NaInS2 [R3m]; PET-MAD-S 1.6 (machine-learned potential); lowest optical phonon frequency at Γ (imaginary shown as negative) 108.0 cm⁻¹
Ba2Mg2P2O [I4/mmm]; HSE06 hybrid DFT; lowest optical phonon frequency at Γ (imaginary shown as negative) 76.68 cm⁻¹
PbSn5Se6 [C2/m], +3.6% shear strain between [001] and [010]; SOGGA11; lowest optical phonon frequency at Γ (imaginary shown as negative) 56.16 cm⁻¹
ordered In0.5Ga0.5S0.5Te0.5 [P-3m1], -0.5% biaxial strain in the (0001) plane; PET-MAD-S 1.6+D3(BJ) (machine-learned potential); lowest optical phonon frequency at Γ (imaginary shown as negative) 20.96 cm⁻¹
ordered GaI0.5Br0.5 [C2/m]; DFT-LDA; lowest optical phonon frequency at Γ (imaginary shown as negative) -36.68 cm⁻¹
Ta2Fe [P-3m1], at 2.5 GPa; HSE06 hybrid DFT; lowest optical phonon frequency at Γ (imaginary shown as negative) 141.4 cm⁻¹
rock-salt ScN [Fm-3m], +1.5% uniaxial strain along [111]; DFT (PBEsol); lowest optical phonon frequency at Γ (imaginary shown as negative) 292.2 cm⁻¹
LaTiAs [P4/nmm]; PET-MAD-S 1.6 (machine-learned potential); lowest optical phonon frequency at Γ (imaginary shown as negative) 82.31 cm⁻¹
La2Ag3Al [Cm]; DFT (PBEsol); lowest optical phonon frequency at Γ (imaginary shown as negative) 63.36 cm⁻¹; electron-phonon interaction constant lambda 0.495; electron MFP at 300 K 3.421 nm
α-Li2O, +4.5% uniaxial strain along [001], other dimensions held; DFT (PBEsol); lowest optical phonon frequency at Γ (imaginary shown as negative) 405.6 cm⁻¹; mean electronic dielectric constant ε_∞ 2.961; long-wavelength index of refraction (isotropic average) 1.721; Δn (n_e − n_o) -0.005; vs expt.: unstrained Li2O (Fm-3m): electronic permittivity 2.68 (infrared reflectivity), refractive index 1.644 (at 589 nm, handbook value)
CsAgSe [P4/nmm]; DFT (PBEsol); lowest optical phonon frequency at Γ (imaginary shown as negative) 22.14 cm⁻¹
Ag2HgGeTe4 [I-4], +1.5% biaxial strain in the (001) plane; r2SCAN meta-GGA; lowest optical phonon frequency at Γ (imaginary shown as negative) 19.75 cm⁻¹
Zr4FePd [P4/mmm]; SevenNet-l3i5 (machine-learned potential); lowest optical phonon frequency at Γ (imaginary shown as negative) 52.46 cm⁻¹
ordered HgS0.4Se0.2Te0.4 [R3m]; PET-OMat-S (machine-learned potential); lowest optical phonon frequency at Γ (imaginary shown as negative) 17.71 cm⁻¹
Sn2Bi2STe4 [R3m], on the lattice of Ge2Bi2STe4; rVV10; lowest optical phonon frequency at Γ (imaginary shown as negative) 27.81 cm⁻¹
Sr3PtO4 [I4/mmm]; HSE06 hybrid DFT; lowest optical phonon frequency at Γ (imaginary shown as negative) -60.70 cm⁻¹